CdCoO3 in No. 123, under an applied pressure of 4 GPa by PET-OMat-S (machine-learned potential) → atomic volume 11 A^3/atom
Rb2Te in No. 194, under an applied pressure of 3 GPa by revPBE+D3(BJ) → atomic volume 36 A^3/atom
In2GaAlN4 in No. 8, -1% biaxial strain parallel to (001) by GFN1-xTB (tight binding) → strain energy Es 1.237 meV atom⁻¹, mean in-plane stress σ∥ (positive = tensile) -1.332 GPa
fluorite-type CrH2, keeping the VH2 lattice by MACE-MPA-0 (machine-learned potential) → B0 55 GPa
Cs2TlBiBr6 in No. 225, -2.25% biaxial strain parallel to (001) by GGA-PBE → strain energy Es 5.647 meV atom⁻¹, mean in-plane stress σ∥ (positive = tensile) -0.942 GPa
LaAgO2 in No. 194 by GGA-PBE (remark: without LO-TO splitting) → ω_max(Γ) 595 cm-1
Fe6CoPd in No. 38 by EAM (force field) → B0 181 GPa
KScZr2O6 in No. 25, under an applied pressure of 6 GPa by GGA-PBEsol (remark: doubtful) → directionally averaged hole effective mass (harmonic mean) 2.155 m_e
V2O5 in No. 139 by PBE+D2 → density of electronic states g(E) within roughly 0.2 eV on either side of the Fermi level 0.294 states/eV per atom
In4BAsSb4 in No. 160 by PET-OMAD-S (machine-learned potential) → single-crystal elastic constant C44 19.46 GPa, polycrystalline Poisson's ratio ν (Hill average) 0.313, Vickers hardness (empirical model) 3.143 GPa, speed of sound (longitudinal, polycrystalline) 3.649 km/s, transverse acoustic velocity vT in polycrystalline form 1.903 km/s, Debye characteristic temperature from elastic data 204.4 K
rock-salt SnP by GGA-PBEsol (remark: without LO-TO splitting) → ω_max(Γ) 136 cm-1
zinc-blende AlAs in No. 216 by GGA-PBE → static dielectric constant 12; vs lab value: static permittivity 10.06 (zincblende)
Ti2SiGe in Immm by r²SCAN+rVV10 → density of electronic states g(E) within roughly 0.2 eV on either side of the Fermi level 0.563 states/eV per atom, average band velocity magnitude at EF 3.675 10⁵ m/s
Ba2CdAs2 in No. 36 by GGA-PBEsol → atomic volume 31 A^3/atom; vs lab value: volume 32.18 Å³/atom (150 K, diffraction)
InAlN2 in No. 156, +1.6% biaxial strain parallel to (0001) by GGA-PBEsol → atomic volume 13 A^3/atom
Ti3CN2 in No. 164, +1.5% biaxial strain parallel to (11-20) by GGA-PBE → atomic volume 10 A^3/atom
InAl4P5 in No. 160, uniaxially strained by +0.5% along [0001] by GGA-PBEsol → effective mass of electrons 0.34 m_e
Ni3Sn2Bi2 in No. 8, under an applied pressure of 9 GPa by GGA-PBEsol → density of electronic states g(E) within roughly 0.2 eV on either side of the Fermi level 0.396 states/eV per atom
rock-salt RbH, +0.75% biaxial strain parallel to (001) by GGA-PBE → directionally averaged hole effective mass (harmonic mean) 0.976 m_e, strain energy Es 0.227 meV atom⁻¹, mean in-plane stress σ∥ (positive = tensile) 0.195 GPa
Y3Sc2AlN6 in P2/m by GGA-PBEsol → atomic volume 13 A^3/atom
Zr2CN in No. 123, keeping the Ti2CN lattice by GGA-PBEsol → mean nearest-neighbour distance 2.124 Å, Zr-site bond length averaged over the 6 nearest neighbours 2.124 Å
EuZn2PAs in P3m1, +1.2% shear strain between [11-20] and [1-100] by GGA-PBE → magnetic moment per atom 1.4 Bohr magnetons per atom
Pb2Ge5Si5 in No. 156, -1.6% biaxial strain parallel to (0001) by MACE-MPA-0 (machine-learned potential) → strain energy Es 4.681 meV atom⁻¹, mean in-plane stress σ∥ (positive = tensile) -1.902 GPa
Cu5S2Se2Te in No. 160 by PET-OMat-S (machine-learned potential) → single-crystal elastic constant C44 9.72 GPa